Simulation summary

copper phosphide (Cu8P) in I4/mmm, No. 139, (100) slab, d_slab = 11.3 Å
functional: HSE06
E_vac − EF: 4.2 eV

Au3Cu5Sn8 in P3m1, neutral Cu vacancy (site 4 of 5), 48-atom cell, from the pure elements
functional: HSE06
remark: doubtful: it includes the strain energy of another functional's geometry
E_f: 0.4 eV

strontium zinc oxide in Pna2_1, No. 33, H atom occupying an O lattice site (site 1 of 2), 1/16 substitution
functional: HSE06
remark: doubtful: the cells may differ in a second way, such as a distortion that only some of them made, so their differences needn't come from the stated change
calculated largest gap near EF: 3.248 eV
measured: SrZnO2 (Pnma): band gap 3.95 eV (nanostructure, optical absorption edge)

SnHgCu2Se2S2 in Fmm2, No. 42
functional: HSE06
calculated band-gap energy: 0.6 eV

ZnCdSeTe in I2_12_12_1, No. 24, Sb atom occupying a Se lattice site (site 2 of 2), 1/8 substitution
functional: HSE06
remark: doubtful: it includes the strain energy of another functional's geometry
substitutional energy: 2.2 eV

Sc4AuCu2Ga intermetallic in R-3m, No. 166, Zn atom occupying an Au lattice site, 1/4 substitution
functional: HSE06
mean density of states in a window of roughly ±0.4 eV centred on EF: 0.503 states/eV per atom

rubidium potassium gallium hydride (RbK3Ga4H4) in Pm, No. 6
functional: SevenNet-l3i5+D3(BJ) (machine-learned potential)
bulk modulus: 32 GPa

BaPdCuGa2 intermetallic in P4/nmm, No. 129, (110) slab, d_slab = 6.5 Å
functional: r2SCAN
mean density of states in a window of roughly ±0.2 eV centred on EF: 0.419 states/eV per atom

V9S8 in P1, neutral V vacancy (site 5 of 9), 34-atom cell
functional: r2SCAN
average nearest-neighbor outward relaxation at the defect site: -0.030 Å
maximum change in position of a host atom: 0.116 Å

tantalum disilicide in P3_212, No. 153, Sn atom occupying a Ta lattice site, 1/9 substitution
functional: LDA
mean density of states in a window of roughly ±0.4 eV centred on EF: 0.322 states/eV per atom

BaPt3Cu2 intermetallic in P6/mmm, No. 191, neutral H interstitial, 36-atom supercell
functional: HSE06
mean density of states in a window of roughly ±0.4 eV centred on EF: 0.228 states/eV per atom

AsOF in P2_1, No. 4, neutral As-site vacancy, 36-atom supercell
functional: rVV10
average nearest-neighbor outward relaxation at the defect site: 0.061 Å
maximum change in position of a host atom: 1.393 Å

CoPdNi2 in I-4m2, (100) surface, 5.4 Å film
functional: rMS-RPBEl
E_vac − EF: 4.5 eV

Ti5AlPb2 intermetallic in I4/mcm, No. 140, (101) slab, d_slab = 4.6 Å
functional: HISS
calculated band-gap energy: 0.0 eV

magnesium lanthanum oxide (MgLa2O4) in Cmce, No. 64, (110) slab, d_slab = 10.0 Å
functional: LDA
remark: doubtful: it includes the strain energy of another functional's geometry
E_surf: 1.5 J/m^2

TiWRu3Co3 intermetallic in P-4m2, No. 115, Zr atom occupying a Ti lattice site, 1/4 substitution
functional: PET-OMAD-S (machine-learned potential)
substitutional energy: 0.3 eV

SrGeV2O8(100) slab in C2/m, No. 12, d_slab = 4.2 Å
functional: HSE06
calculated minimum direct band gap: 2.586 eV

platinum nickel silicide (Pt2Ni12Si7) in P-6, No. 174, neutral Pt-site vacancy (site 1 of 2), 42-site supercell, all Δμ = 0 relative to the elemental phases
functional: HSE06
remark: doubtful: it includes the strain energy of another functional's geometry
E_f: 1.5 eV

CaZn intermetallic in R-3m, No. 166, (11-20) slab, d_slab = 6.5 Å
functional: HSE06
remark: doubtful: it includes the strain energy of another functional's geometry
E_surf: 0.7 J/m^2

La2Rh3Zn intermetallic in P6_3/mmc, No. 194, (10-10) slab, d_slab = 4.8 Å
functional: r2SCAN
E_surf: 1.3 J/m^2

Ga2Ge2O7(010) slab in C2/m, No. 12, d_slab = 8.5 Å
functional: HSE12
valence band maximum below the vacuum level: 9.5 eV

indium gallium aluminum nitride (In3GaAl4N8) in P3m1, No. 156, O atom occupying a N lattice site (site 2 of 8), 1/32 substitution
functional: r2SCAN
remark: doubtful
substitutional energy: -1.8 eV

Zn3S2Te(100) slab in Imm2, No. 44, d_slab = 9.9 Å
functional: HSEsol
calculated band-gap energy: 3.0 eV

W7Co6 in R-3m, (10-11) surface, 12.2 Å film
functional: HSE06
mean density of states in a window of roughly ±0.2 eV centred on EF: 0.564 states/eV per atom